Simulation summary

Formula  Space group  Case  measured  Theory  Remark  Average volume per atom [Å³/atom]
ZrO2  P42/nmc  +2% biaxial strain in the (001) plane  unstrained ZrO2 (P42/nmc): volume 11.16 Å³/atom (diffraction)  PET-OMat-S (machine-learned potential)  -  12
inverse perovskite potassium auride oxide  -  -  volume 28.78 Å³/atom (diffraction)  r²SCAN  -  29
hexagonal C1 N1 Ti2  P6̄m2  -  -  optB88-vdW  -  12
AlB2-type titanium diboride  P6/mmm  at 2.5 GPa  TiB2 (P6/mmm) at ambient pressure: volume 8.59 Å³/atom (diffraction)  PET-OMAD-S (machine-learned potential)  -  8
rock-salt ScP  Fm-3m  -  volume 18.74 Å³/atom (diffraction)  GGA-PBE  -  19
trigonal Ga1 In1 P2  P3m1  -  -  GGA-PBEsol  -  23
ZnCd3Se4  P-43m  -  -  GGA-PBEsol  -  27
rock salt barium monoselenide  -  -  volume 35.94 Å³/atom (diffraction)  PET-MAD-S 1.6+D3(BJ) (machine-learned potential)  -  36
rock salt lithium hydride  -  at 10 GPa  LiH (Fm-3m) at ambient pressure: volume 8.45 Å³/atom (diffraction)  LDA  -  6
WMoIrPt  Pmm2  -  -  PET-OMat-S (machine-learned potential)  -  15
α-titanium  P6₃/mmc  at 4.5 GPa  Ti (P63/mmc) at ambient pressure: volume 17.66 Å³/atom (diffraction)  MEAM (force field)  -  17
orthorhombic Cu1 Ir1 Mo1 W1  Pmm2  -  -  r²SCAN  -  14
NaTlO2  R-3m  -  -  PET-MAD-S 1.6 (machine-learned potential)  -  13
InN  F-43m  -  InN (P63mc): volume 15.39 Å³/atom (diffraction)  GGA-PBEsol  -  16
half-Heusler YNiBi  F-43m  -  -  WC  -  22
tetragonal O4 Si1 Sn1  I4₁/amd  -  -  GGA-PBEsol  doubtful  11